{"formula": "MgCrB4", "sg": "P6/mmm", "xc": "r2SCAN", "E_above_hull [meV per atom]": 16}
{"formula": "Rb3Ge2H4", "sg": "C2/c, no. 15", "xc": "r²SCAN+rVV10", "E_above_hull [meV per atom]": 88, "cohesive energy (E_coh) [eV/atom]": 2.37, "DOS at the Fermi level [per eV per atom]": 0.05, "unrenormalized Sommerfeld coefficient γ_0 [mJ/(mol K²)]": 0.99, "ρ [g/cm^3]": 2.61}
{"formula": "Ti4Mn3Pt intermetallic", "sg": "Pmmm, no. 47", "xc": "r2SCAN", "E_above_hull [meV per atom]": 30}
{"formula": "MgCo3FeO8 (magnesium cobalt iron oxide)", "sg": "C2/m, no. 12", "xc": "r²SCAN+U", "E_above_hull [meV per atom]": 99}
{"formula": "VFePd14 intermetallic", "sg": "P4/mmm, no. 123", "xc": "r2SCAN", "E_above_hull [meV per atom]": 17, "cohesive energy (E_coh) [eV/atom]": 4.30, "DOS at the Fermi level [per eV per atom]": 0.91, "unrenormalized Sommerfeld coefficient γ_0 [mJ/(mol K²)]": 34.2, "ρ [g/cm^3]": 11.28}
{"formula": "LaYCo2Si2", "sg": "P4mm", "xc": "r2SCAN", "E_above_hull [meV per atom]": 13}
{"formula": "Ca6Si2N", "sg": "Fm-3m, no. 225", "xc": "r2SCAN", "E_above_hull [meV per atom]": 25, "cohesive energy (E_coh) [eV/atom]": 3.60, "ρ [g/cm^3]": 2.33}
{"formula": "ZrP5 (zirconium phosphide)", "sg": "P21/m, no. 11", "xc": "r2SCAN", "E_above_hull [meV per atom]": 82}
{"formula": "BiAs", "sg": "R3m", "xc": "r²SCAN+rVV10", "E_above_hull [meV per atom]": 0.0, "DFT+SOC formation energy [eV/atom]": 0.020}
{"formula": "Ba3Sr2Sb3 (barium strontium antimonide)", "sg": "P63/mcm, no. 193", "xc": "r²SCAN+rVV10", "E_above_hull [meV per atom]": 9, "cohesive energy (E_coh) [eV/atom]": 3.61, "DFT+SOC formation energy [eV/atom]": -1.239}
{"formula": "C10H16Eu2Mo4N2O22", "sg": "P1, no. 1", "xc": "r²SCAN+U+rVV10", "remark": "One compound that might be among its lowest competing phases, Eu4Mo4O11 (from the Materials Project, space group Pbam, with 76 atoms in its primitive cell), went uncalculated, so the energy above the hull may be too low", "E_above_hull [meV per atom]": 163}
{"formula": "BaSrNiIr intermetallic", "sg": "R3m, no. 160", "xc": "r²SCAN+rVV10", "E_above_hull [meV per atom]": 13, "cohesive energy (E_coh) [eV/atom]": 4.33, "DOS at the Fermi level [per eV per atom]": 0.82, "unrenormalized Sommerfeld coefficient γ_0 [mJ/(mol K²)]": 7.72, "ρ [g/cm^3]": 6.23}